Calculations on TiNbMo₆ (space group P4/mmm) (applied [110]–[001] shear of +4.5%) with DFT (r2SCAN) yield an electronic DOS in a window of about ±0.2 eV centered on the Fermi energy of 0.575 states/eV per atom, a strain energy E_s of 6.936 meV atom⁻¹ and a shearing stress (τ) of 3.011 GPa.
With hybrid DFT (HSE06), we obtain for Cu₂Ag₇ (space group P3̄1m) (pressurized to 6 GPa) a calculated band gap of 0.00 eV.
With BLYP, we obtain for Ti₂Cu₃Al (space group Cmmm) (remark: doubtful: it includes the strain energy of another functional's geometry) a formation energy of -0.13 eV per atom.
With DFT-PBEsol, we obtain for Ba₃NiNb₂O₉ (space group P3̄m1) (-1.5% axial strain in the [112̄0] direction) a maximum site-projected spin moment of 1.557 μ_B, a strain energy E_s of 2.211 meV atom⁻¹ and a longitudinal stress in uniaxial tension (+) or compression (−) of -3.404 GPa. In the lab, unstrained Ba3NiNb2O9 (P-3m1) shows an ordered moment of 1.81 μB (for Ni, 2 K, neutron powder diffraction).
Calculations on SrBi₂SnO₆ (space group R3) (biaxially strained by -2.4% in the (101̄0) plane) with PET-OMAD-S (machine-learned potential) yield a V/N of 15.3 Å3/atom.
With revTPSS, we obtain for Nb (space group Fd-3m) a V/N of 18.4 Å3/atom. Experimentally, Nb (Im-3m) has a volume of 17.98 Å³/atom (diffraction).
Calculations on Sn₄NO (space group I4₁md) with hybrid DFT (HSE06) yield a calculated band gap of 0.00 eV.
With DFT (r2SCAN), we obtain for ZnMg₂S₃ (space group P3m1) a formation energy of -1.42 eV per atom.
With BEEF-vdW, we obtain for AgCuHgSnTe₄ (space group I4̄) (+3% axial strain in the [100] direction) a V/N of 34.3 Å3/atom.
Calculations on Co₆BGa₂ (space group P6̄2m) (spin-unpolarized) with DFT (r2SCAN) yield a V/N of 10.3 Å3/atom.
With HSE06+D3(BJ), we obtain for NbS₂ (space group R3̄m) (biaxially strained by +1.2% in the (0001) plane) an electronic DOS in a window of about ±0.2 eV centered on the Fermi energy of 0.561 states/eV per atom and an average Fermi velocity of 4.943 10⁵ m/s.
With DFT-PBEsol, we obtain for Ba2LuScAu2Te6 (space group C2/m) a calculated minimum direct energy gap of 0.415 eV.
With DFT-PBEsol, we obtain for Sr₃Ga₃Ge₂TaO₁₄ (space group P321) (biaxially strained by +1% in the (0001) plane) a calculated band gap of 3.51 eV.
Calculations on TaAg (space group P4/mmm) with DFT (LDA) yield a V/N of 16.4 Å3/atom.
Calculations on RuAgCu₂ (space group P2/m) (biaxially strained by +1.2% in the (001) plane) with OFR2 yield a V/N of 13.6 Å3/atom.
Calculations on Cu2O (space group Imma) (+1% biaxial strain in the (010) plane) with PET-MAD-S 1.6 (machine-learned potential) (remark: doubtful: it relaxed to a cell whose proportions differ from the given one's by over 8%) yield a strain energy E_s of 0.039 meV atom⁻¹ and a ⟨σ_∥⟩ (tension positive) of 0.177 GPa.
With DFT (r2SCAN), we obtain for CdHg₃STe₃ (space group Amm2) (cell parameters taken from MgHg₃STe₃) a polycrystalline shear modulus in the Voigt-Reuss-Hill approximation of 12.28 GPa, an E_Hill of 33.81 GPa, a Hill-averaged Poisson ratio of 0.377, a speed of sound (longitudinal, polycrystalline) of 2.940 km s⁻¹, a speed of sound (shear waves, polycrystal) of 1.307 km s⁻¹ and an elastic Debye temperature θ_D of 137.5 K.
Calculations on As₂O₃ (space group R3m) (-2% axial strain in the [11̄00] direction) with SCAN+rVV10 (remark: doubtful) yield an average electron effective mass of 1.19 mₑ.
With PET-OMAD-S (machine-learned potential), we obtain for Nb₂MoWS₁₀ (space group P4̄m2) a V/N of 24.4 Å3/atom.
With DFT-PBEsol, we obtain for RuN₄ (space group P1̄) a V/N of 8.2 Å3/atom.
With HISS+SOC, we obtain for YPdAl₅ (space group P4/mmm) (+1% axial strain in the [100] direction) an electronic DOS in a window of about ±0.2 eV centered on the Fermi energy of 0.259 states/eV per atom.
With DFT (r2SCAN), we obtain for KLiZnO2 (space group C2/m) (+2.4% uniaxial strain along [001]) a length of lattice vector a of 10.77 Å, a unit-cell parameter b of 3.322 Å, a c-axis lattice parameter of 8.402 Å, a ρ of 3.686 g/cm^3, a mean nearest-neighbour (NN) spacing of 2.123 Å and a minimum first-shell distance around O of 1.922 Å.
Calculations on ordered Al₀.₅Ga₀.₅B₂ (space group Immm) with AM05 yield a formation energy of 0.14 eV per atom.
Calculations on Ca₃Au₂Zn₂Sb₄ (space group P3̄m1) (biaxially strained by -2.4% in the (0001) plane) with DFT (r2SCAN) yield a length of lattice vector a of 4.478 Å, a c-axis lattice parameter of 15.88 Å, a ρ of 6.817 g/cm^3, a mean nearest-neighbour (NN) spacing of 2.805 Å, a minimum first-shell distance around Sb of 2.616 Å and a d_max from Sb to its first coordination shell of 2.788 Å.